Calculated properties

Q: What does DFT-r2SCAN give for GaBAs2 in P-4m2 (on the lattice of AlBAs2)?
A: The Hill-averaged shear modulus G_H is 72.72 GPa, the polycrystalline Young's modulus (Hill) is 174.0 GPa, the C11 is 203.0 GPa, the C12 is 25.53 GPa and the C13 is 53.60 GPa.

Task: estimate the MACE-MPA-0 (machine-learned potential) result for SrCaPI in Pmm2.
Answer: volume per atom 43 Å³ per atom

Task: estimate the DFT-PBEsol result for ZrMoS5 in Pm (remark: doubtful: the cell's symmetry or starting geometry may have kept it from a lower structure).
Answer: DOS near E_F (about ±0.2 eV) 0.394 states/eV per atom

Task: estimate the GFN1-xTB (tight binding) result for BN in Fmm2 (-2.4% uniaxial strain along [100]).
Answer: volume per atom 9 Å³ per atom
As measured, unstrained BN (F-43m) has a volume of 5.91 Å³/atom (diffraction).

Task: estimate the PBE+D3(BJ) result for SnCSi2O8 in C2 (+3% biaxial strain in the (010) plane, other dimensions held).
Answer: electron band mass 0.73 m0

Q: What does LAK give for SnGeSi2O8 in Immm (+1% uniaxial strain along [100])?
A: The volume per atom is 9 Å³ per atom.

Q: What does DFT-PBE give for potassium hexabromoselenate in Fm-3m (+0.5% uniaxial strain along [110]) (remark: doubtful)?
A: The electron band mass is 0.39 m0.

Task: estimate the MACE-MPA-0 (machine-learned potential) result for Hf3Ge3N8 in R-3m.
Answer: wavenumber of the lowest-lying optical phonon at the Brillouin zone centre (negative if imaginary) -26.37 cm^-1